Within GW (G0W0@PBE), pyrite-type ruthenium disulphide is found to have a calculated E_g^dir of 0.751 eV. Experiment gives it a smallest direct gap of 1.85 eV. Within HSE06@PBE, zincite (zinc(II) oxide) (-1.5% biaxial strain parallel to (0001)) is found to have a calculated E_g^dir of 2.569 eV. Experimentally, unstrained ZnO (P63mc) has a band gap of 3.2 eV (300 K). Within PBE+D4, Föppl-structure lithium peroxide (+3% (11-20) biaxial strain, out-of-plane dimension fixed) is found to have a calculated E_g^dir of 2.132 eV. In experiments on unstrained LiO (P63/mmc), the optical gap is 3.0 eV (powder, 295 K, UV/Vis diffuse reflectance). SnSi3 (Fmm2) was studied in DFT (LDA) (remark: doubtful: the gap is so narrow that the bands may be crossed or inverted), where its calculated E_g^dir equals 0.270 eV. α-germanium monotelluride (R3m, rhombohedral) (+1.6% biaxial strain parallel to (0001)) was studied in HSE06@PBE, where its calculated E_g^dir equals 1.031 eV. ScAl2N3 (P3m1) was studied in PBE+D2, where its calculated E_g^dir equals 3.099 eV. Within RPBE, MgB2C2 (P-3m1, trigonal) is found to have a calculated E_g^dir of 3.039 eV. cubic strontium fluoride (Fm-3m, cubic) (-0.75% biaxial strain parallel to (110)) was studied in HSE06@PBE, where its calculated E_g^dir equals 9.208 eV. cubic BAs (F-43m) (+1.5% biaxial strain in the (001) plane) was studied in GFN1-xTB (tight binding), where its calculated E_g^dir equals 3.182 eV. In the lab, unstrained BAs (F-43m) shows a smallest direct gap of 4.12 eV (298 K, ellipsometry). Within GW (G0W0@LDA), zirconium oxide (ZrO2) (P4_2/nmc, tetragonal) (+3% strain along the [110] axis, no transverse cell relaxation) is found to have a calculated E_g^dir of 5.549 eV. In experiments on ZrO2 (tetragonal, P42/nmc), the smallest direct gap is 5.87 eV (film, nanostructure, 5 nm layers in Al2O3 nanolaminate, Al2O3 absorption subtracted, optical transmission and reflection). Within PBE0, 2H-CuAlO2 (P63/mmc) is found to have a calculated E_g^dir of 4.653 eV. alpha-MgH2 (P42/mnm) (at 7.5 GPa) was studied in HSE06@PBE, where its calculated E_g^dir equals 6.033 eV. YAlN2 (P3m1, trigonal) (-1% biaxial strain parallel to (0001)) was studied in DFT (LDA), where its calculated E_g^dir equals 2.693 eV. Within GW (G0W0@PBE), zinc-blende beryllium selenide (external pressure of 12 GPa) is found to have a calculated E_g^dir of 6.300 eV. In experiments on BeSe (zincblende, F-43m) at ambient pressure, the smallest direct gap is 5.5 eV (direct gap at zone centre). titanium orthosilicate (TiSiO4) (F-43m, cubic) was studied in LDA+U, where its calculated E_g^dir equals 4.484 eV. Na2HgO2 (I4/mmm) (-4.5% biaxial strain in the (001) plane, other dimensions held) was studied in PBE+D3(BJ), where its calculated E_g^dir equals 1.600 eV. ruthenium ditelluride (RuTe2) (Pa-3, cubic) was studied in DFT-PBE (remark: doubtful: the gap is so narrow that the bands may be crossed or inverted), where its calculated E_g^dir equals 0.332 eV. Within LDA (VWN), wurtzite AlN (P63mc) (+0.5% biaxial strain in the (0001) plane) is found to have a calculated E_g^dir of 4.087 eV. Measurements on unstrained AlN (P63mc) find a band gap of 6.02 eV. Within GW (G0W0@PBE), InAlSb2 (P3m1, trigonal) is found to have a calculated E_g^dir of 1.018 eV. Within HSE06@PBE, MgMoN2 (P63/mmc) (at 4 GPa) is found to have a calculated E_g^dir of 2.329 eV. 3C-silicon carbide (F-43m, cubic) (+2% strain along the [110] axis, no transverse cell relaxation) was studied in GFN1-xTB (tight binding), where its calculated E_g^dir equals 3.700 eV. When unstrained SiC (3C, F-43m) is measured, the smallest direct gap is 6.0 eV (298 K). Within PBE0, wurtzite beryllium sulphide is found to have a calculated E_g^dir of 7.053 eV. NaSbF6 (Fm-3m) (+3% uniaxial strain along [111], other dimensions held) was studied in DFT (LDA), where its calculated E_g^dir equals 4.541 eV. Within DFT (LDA), hexagonal InGaO3 (P6_3/mmc, hexagonal) is found to have a calculated E_g^dir of 1.712 eV. Measurements on InGaO3 (β-Ga2O3 type, C2/m) find a band gap of 3.3 eV (approximate). boron nitride (BN) (P-6m2, hexagonal) (-3% biaxial strain parallel to (0001)) was studied in HSE03, where its calculated E_g^dir equals 5.831 eV. In experiments on BN (hexagonal (h-BN), P63/mmc), the smallest direct gap is 6.45 eV (film, doped, 300 K, photocurrent excitation spectroscopy). stishovite (silicon dioxide) was studied in B3LYP, where its calculated E_g^dir equals 7.838 eV. When it is measured, the optical gap is 8.75 eV (single crystal, 290 K, optical absorption threshold). Within DFT (r2SCAN), Cs2TiCl6 (Fm-3m) (-0.8% biaxial strain in the (001) plane) is found to have a calculated E_g^dir of 2.574 eV. Within PBE0@PBE, BaMg2Sb2 (P-3m1, trigonal) is found to have a calculated E_g^dir of 2.819 eV. zinc-blende ZnSe (F-43m) was studied in HSE06@PBE, where its calculated E_g^dir equals 2.393 eV. In experiments on it, the band gap is 2.58 eV (298 K). Within DFT-PBEsol, KMgH3 (Pm-3m) (-1.5% uniaxial strain along [111]) is found to have a calculated E_g^dir of 4.564 eV. CaCdC2O6 (R-3, rhombohedral) (constrained to the CaMgC2O6 lattice) was studied in PBE0@PBE, where its calculated E_g^dir equals 7.808 eV. ε-FeSi (P213) was studied in GW (G0W0@PBE) (remark: doubtful: the step to a band edge, which was taken from another method's bands, may not hold here), where its calculated E_g^dir equals 0.192 eV. As measured, it has a smallest direct gap of 0.08 eV (single crystal, 4.2 K, infrared reflectivity and THz spectroscopy).